Simulation summary

rubidium scandium molybdenum sulfide Rb5Sc3Mo2S10 [No. 12]
functional: r2SCAN+rVV10
volume: 23.1 Å3/atom

calcium thorium nitride CaThN2 [No. 141]
functional: DFT (r2SCAN)
density ρ: 7.45 g/cm^3
cohesive energy: 6.04 eV per atom

Gd-Pd-Bi compound GdPd2Bi [No. 139]
functional: DFT (r2SCAN)
E_form: -0.73 eV per atom

MgSn(BO3)2 [R-3]
functional: r2SCAN+rVV10
density ρ: 4.56 g/cm^3
energy above the convex hull of competing phases: -30 meV atom⁻¹
cohesive energy: 6.07 eV per atom

Ta3As2O10F [No. 5]
functional: DFT (PBEsol)
density ρ: 6.12 g/cm^3

rhodium platinum boride Rh4Pt4B [No. 139]
functional: DFT (r2SCAN)
net magnetic moment μ: 0.57 Bohr magnetons per atom

stannite Cu2MnSnSe4 [No. 121]
functional: hybrid DFT (HSE06)
volume: 24.3 Å3/atom

ZnFeOCl3 [P-4m2], double counting: following, kelvin: 600
functional: PBEsol+DMFT at 600 K, paramagnetic
DMFT gap in the paramagnetic phase: 4.2 eV
DMFT long-time local moment along one axis in the paramagnetic state, maximum over sites: 4.7 μB
maximum instantaneous local moment along a single axis (DMFT): 4.74 μB

rubidium tungsten telluride RbWTe3 [No. 194]
functional: DFT (r2SCAN)
calculated energy band gap: 0.00 eV

sodium magnesium fluoride NaMgF3 [No. 221]
functional: r2SCAN0
calculated lowest direct bandgap: 10.26 eV
density ρ: 3.01 g/cm^3
energy above the convex hull of competing phases: 51 meV atom⁻¹
experiment: NaMgF3 (orthorhombic perovskite, Pnma): density 3.058 g/cm³ (298 K)

CaAlGeH [No. 156]
functional: r2SCAN+rVV10
net magnetic moment μ: 0.00 Bohr magnetons per atom

Mg2SiS4 [No. 227]
functional: DFT (r2SCAN)
density ρ: 2.59 g/cm^3
cohesive energy: 4.03 eV per atom

Bi2Se2S [No. 62]
functional: r2SCAN+rVV10
volume: 27.5 Å3/atom

Ba-Eu-Mg-Ag compound Ba2EuMg3Ag3 [No. 38]
functional: DFT (PBE)
bulk modulus B0: 28 GPa

KAlSiS4 [I-4]
functional: DFT (r2SCAN)
high-frequency dielectric constant ε∞ (r2SCAN): 3.47

MgBeSi2N4 [No. 4]
functional: DFT (r2SCAN)
E_form: -1.33 eV per atom

barium rhodium oxide Ba3RhO5 [No. 71]
functional: DFT (r2SCAN)
density ρ: 6.62 g/cm^3
energy above the convex hull of competing phases: 16 meV atom⁻¹
cohesive energy: 5.14 eV per atom
Fermi-level density of states: 0.24 per eV per atom

sodium europium oxide NaEuO2 [No. 166]
functional: r2SCAN+rVV10
remark: the magnetic order is undecided
largest atomic magnetic moment: 5.98 μB
magnetization: 1.22 T
energy by which FM order is favored over the best competing order: 0.0 meV per magnetic atom

Sm2MoSiO8 [No. 119]
functional: a learned potential, Reuss's bound at 300 K, on a structure that the potential relaxed and DFT didn't
MLIP-predicted bulk modulus (Reuss average) at room temperature: 134.6 GPa

wurtz-kesterite Li2ZnSnSe4
functional: r2SCAN+rVV10
E_form: -0.93 eV per atom

B2 RuGa [Pm-3m]
functional: DFT (r2SCAN)
E_form: -0.33 eV per atom
experiment: formation enthalpy -0.3669 eV/atom (powder, high-temperature direct synthesis calorimetry)

tungsten rhenium silicide WReSi [No. 62], spin polarization neglected
functional: DFT (r2SCAN)
E_form: -0.02 eV per atom

cesium cobalt manganese sulfide Cs2CoMnS4 [No. 44]
functional: DFT (r2SCAN)
density ρ: 3.62 g/cm^3
energy above the convex hull of competing phases: -17 meV atom⁻¹
cohesive energy: 3.70 eV per atom

cesium potassium fluoride CsK3F4 [No. 217]
functional: the Bethe-Salpeter equation (on r2SCAN's bands)
BSE binding energy of the lowest singlet exciton: 1.559 eV
splitting between the lowest singlet and the lowest bright exciton: 7 meV
splitting between the lowest singlet and the first non-dark singlet: 7 meV

Y-Th-Au compound YTh6Au3 [No. 186]
functional: DFT (r2SCAN)
volume: 29.4 Å3/atom

barium scandium oxide Ba2Sc2O5 [No. 55]
functional: DFT (r2SCAN)
calculated energy band gap: 3.14 eV

cesium silver oxide CsAgO [No. 139]
functional: r2SCAN+rVV10
volume: 26.2 Å3/atom
experiment: volume 26.96 Å³/atom (diffraction)

BaTeO4 [No. 88]
functional: AFQMC on cohesion (against r2SCAN)
AFQMC correction to the cohesive energy: -0.03 eV per atom

CeBC [No. 12]
functional: DFT (r2SCAN)
volume: 14.4 Å3/atom

PCl3 [No. 2]
functional: r2SCAN+D4
E_form: -0.85 eV per atom

Co2NiBe2 [I4/mmm], double counting: fixed, kelvin: 600
functional: PBEsol+DMFT at 600 K with a fixed double counting, paramagnetic
DMFT gap in the paramagnetic phase: 0.0 eV
DMFT mass enhancement: 1.8
Sommerfeld coefficient γ per formula unit from DMFT: 26.9 mJ/(mol K²)
DMFT long-time local moment along one axis in the paramagnetic state, maximum over sites: 0.5 μB
maximum instantaneous local moment along a single axis (DMFT): 1.46 μB

zirconium manganese arsenide ZrMnAs2 [No. 122]
functional: r2SCAN linear response, mean field
mean-field Néel temperature T_N from linear-response theory: 253 K